Crystal	Symmetry	Case	Functional	Remark	Result	observed
orthorhombic Sr2Ta2O7	Cmc21	+3% biaxial strain in the (001) plane	M06-SX	-	calculated band gap Eg 4.82 eV	unstrained Sr2Ta2O7 (Cmcm): band gap 4.6 eV
In3Al2P3As2	R3m	-3.6% biaxial strain in the (0001) plane, other dimensions held	N12	-	hole effective mass (harmonic mean over directions) 0.223 m₀	-
Mn2Ga3	P-3m1	-3.6% biaxial strain in the (0001) plane	PBEsol+DMFT	-	maximum long-time d-shell magnetic moment in the paramagnetic phase 1.567 μB; largest instantaneous d-electron local moment 2.429 μB; mass enhancement factor 3.336	-
cubic CaY2O4	Fd-3m	on the lattice of CaLa2O4	r²SCAN	-	K0 56 GPa	-
Rb2NaFeBr6	Immm	spins parallel	r²SCAN	-	magnetic moment 0.50 μB per atom	-
C6H4S4	P-1	at 0.5 GPa	HSE06+D3(BJ)	-	volume per atom 13.5 A^3/atom	C6H4S4 (P-1) at ambient pressure: volume 14.46 Å³/atom (100 K, diffraction)
tetragonal Ge2Si	I4/mcm	-	r²SCAN	-	crystallographic density Dx 5.438 g/cm^3; average distance from each atom to its closest neighbor 2.624 Å; length of lattice vector a 6.366 Å; cell length c 5.225 Å; mean bond length between the Ge site and its 15 nearest neighbours 3.116 Å	-
Ni3Sn-type Ti3In	-	+1% uniaxial strain along [1-100]	SevenNet-l3i5 (machine-learned potential)	-	volume per atom 18.2 A^3/atom	-
trigonal Pb2Hg2SSe3	P3m1	-	HSE	-	calculated band gap Eg 1.02 eV	-
trigonal Sn2W2S3Se5	P3m1	-	rev-vdW-DF2	-	volume per atom 22.2 A^3/atom	-
trigonal Ir5Ni2Si2Ge2	P3m1	on the lattice of Co5Ni2Si2Ge2	r²SCAN	-	average distance from each atom to its closest neighbor 2.349 Å; mean distance between the Ir site and its first-shell neighbors 2.541 Å	-
orthorhombic NbZrW2C4	Imma	Imma order with 62% unlike pairs	GGA-PBEsol	-	volume per atom 10.9 A^3/atom	-
orthorhombic CdZn3Se2Te2	Pmm2	-	WC	-	effective mass of electrons 0.07 m₀	-
trigonal Cs2LiRhF6	P-3m1	-1% uniaxial strain along [11-20]	GGA-PBEsol	-	average strain perpendicular to the loading direction 0.263 %	-
tetragonal Ti2MoIr2CoAl2	P-4m2	-	PBEsol+SOC	-	calculated band gap Eg 0.00 eV	-
Cd2InSbO6	R3	-	MACE-MPA-0 (machine-learned potential)	-	formation energy per atom -1.50 eV atom⁻¹	-
BSb	P42/mnm	-	HSE	-	calculated minimum direct energy gap 1.355 eV; hole effective mass (harmonic mean over directions) 0.268 m₀	-
monoclinic Pb2Se3	C2/c	-	HSE	doubtful: it includes the strain energy of another functional's geometry	formation energy per atom -0.38 eV atom⁻¹	-
SnZnSe2	-	two-dimensional (2D) nanosheet, +2.4% biaxial strain in its plane	PET-MAD-S 1.6 (machine-learned potential)	-	E(ε) − E(0) 10.33 meV per atom; avg. in-plane σ2D (tension > 0) 1.889 N/m	-
In4NSb3	R3m	-	r²SCAN	-	DOS within ~0.2 eV of EF 0.158 states/eV per atom	-
Be2SSe	I-42d	-3% biaxial strain in the (100) plane	HSE	doubtful	effective mass of electrons 0.34 m₀	-
cubic CdHgSe2	Fd-3m	-	HSE	doubtful: it includes the strain energy of another functional's geometry	formation energy per atom -0.33 eV atom⁻¹	-
orthorhombic HfRhP	Pnma	-1.5% biaxial strain in the (001) plane	PBEsol+DMFT	-	calculated band gap Eg 0.00 eV	-
rhombohedral TaS2	R-3m	at 1 GPa	rev-vdW-DF2	-	volume per atom 18.9 A^3/atom	TaS2 (Fmm2) at ambient pressure: volume 35.06 Å³/atom (diffraction)